KNa2TlBrCl3 (space group Pm); CAM-B3LYP; calculated bandgap energy: 7.19 eV
BaAgSeF (space group P4/nmm), uniaxially strained by +2% along [100]; AK13; calculated bandgap energy: 2.54 eV
Na3TeF (space group Pm-3m), +3.6% strain along the [111] axis, no transverse cell relaxation; r2SCAN+D4; calculated bandgap energy: 2.89 eV
epsilon-tantalum nitride (space group P-62m); WC; calculated bandgap energy: 0.00 eV [lab value: band gap 0 eV (ε, hexagonal, a metal, no gap)]
Au4In3 (space group I4/mmm); hybrid DFT (HSE06); calculated bandgap energy: 0.00 eV
Ag2CuSiTe4 (space group I-42m); DFT-LDA; calculated bandgap energy: 0.00 eV
MgGa2Se3Te (space group P1); DD-RSH-CAM; calculated bandgap energy: 2.92 eV
Mg7ZnGe4 (space group P-43m); hybrid DFT (HSE06); calculated bandgap energy: 0.00 eV
Zn6TiO8 (space group Fm-3m); DFT (r2SCAN); calculated bandgap energy: 2.12 eV
Ca3AgGa2 (space group P4/mmm); hybrid DFT (HSE06); calculated bandgap energy: 0.00 eV
ZrMoSe3Te (space group P3m1), under an applied pressure of 4 GPa; optB88-vdW; calculated bandgap energy: 0.00 eV
V2PtSi2 (space group Immm); PBEsol+DMFT; calculated bandgap energy: 0.00 eV
tellurium (Te) (space group P4_1); HSE06+D3(BJ); calculated bandgap energy: 0.33 eV [lab value: Te (P3121): band gap 0.33 eV (bulk)]
SrB2SiS6 (space group P1); r2SCAN+D4; calculated bandgap energy: 3.15 eV
Cd3Zn2Se4Te (space group Cm); HISS; calculated bandgap energy: 1.91 eV
strontium disulfide (SrS2) (space group Immm); WC; calculated bandgap energy: 0.17 eV [lab value: SrS2 (C2/c): band gap 2.47 eV (nanostructure, diffuse reflectance)]